## MnSO₃ [R-3, no. 148]
r²SCAN+U results
atomic volume: 12.9 Å³/atom
observed: volume = 12.82 Å³/atom (diffraction)

## Sr₂TiSiO₆ [P2₁2₁2₁, no. 19]
r²SCAN+rVV10 results
atomic volume: 13.3 Å³/atom

## La2Be2GeSi [P63mc]
PBEsol results
atomic volume: 19.9 Å³/atom

## Cu₂HfO₄ [I4₁/a, no. 88]
r2SCAN results
atomic volume: 10.1 Å³/atom

## Cr₃MnB₈ [R-3m, no. 166], ISPIN = 1
r2SCAN results
atomic volume: 7.7 Å³/atom

## Cs5Bi3Br10F4 [Fm-3m]
HSEsol results
atomic volume: 36.4 Å³/atom

## YAu₄P₂F [P1, no. 1]
r²SCAN+rVV10 results
atomic volume: 18.1 Å³/atom

## BiZn₂RhO₅ [Cm, no. 8]
r²SCAN+rVV10 results
atomic volume: 12.0 Å³/atom

## Ba₃NiTe₄ [Cmcm, no. 63]
r2SCAN results
atomic volume: 38.7 Å³/atom

## BaNiInO₄ [P-1, no. 2]
r²SCAN+U results
atomic volume: 13.6 Å³/atom

## Ca₂Cu₂Te₃ [C2/m, no. 12]
r2SCAN results
atomic volume: 27.6 Å³/atom

## MnTiN [P4/mmm, no. 123]
r2SCAN results
atomic volume: 11.3 Å³/atom

## Li3Y2Fe5Te10 [C2/m]
r2SCAN results
atomic volume: 25.1 Å³/atom

## FeGaRh₂O₆ [R3, no. 146]
r²SCAN+U results
atomic volume: 10.3 Å³/atom

## NaRu₃P₄ [P-6m2, no. 187], ISPIN = 1
r²SCAN+rVV10 results
atomic volume: 15.2 Å³/atom

## stannite Ag2CdGeSe4 [I-42m]
r²SCAN+rVV10 results
atomic volume: 26.0 Å³/atom

## CsKCoH₃ [P-1, no. 2]
r2SCAN results
atomic volume: 22.9 Å³/atom

## In₂SiO₅ [P2₁/c, no. 14]
r2SCAN results
atomic volume: 13.2 Å³/atom

## InN [F-43m, no. 216]
r²SCAN+rVV10 results
atomic volume: 15.5 Å³/atom
observed: InN (P63mc): volume = 15.39 Å³/atom (diffraction)

## InGe₅N₇ [F-43m, no. 216]
r2SCAN results
atomic volume: 11.7 Å³/atom

## Sc4N3 [Cmmm], no spin
r2SCAN results
atomic volume: 13.2 Å³/atom

## La₃O₅ [P6₃/mcm, no. 193]
r2SCAN results
atomic volume: 14.9 Å³/atom

## NiO [Fm-3m]
HSE06 results
atomic volume: 9.1 Å³/atom
observed: volume = 9.11 Å³/atom (diffraction)

## Ca3SiSe5 [P21/m]
r2SCAN results
atomic volume: 28.1 Å³/atom